With PBEsol, we obtain for ZrTi5Sb2 [P-4m2] a mean atomic volume of 17.8 Å³ per atom.
With r2SCANh, we obtain for Sr<sub>3</sub>Ga<sub>4</sub>O<sub>6</sub>S<sub>3</sub> [P312] a mean atomic volume of 18.6 Å³ per atom.
With r2SCAN+rVV10, we obtain for Mn2Sc2S5 [I-4] a mean atomic volume of 20.9 Å³ per atom.
In experiments on MnO(OH) (Pnma), the volume is 8.72 Å³/atom (diffraction). With r2SCAN+U, we obtain for MnO(OH) [Cc] a mean atomic volume of 9.3 Å³ per atom.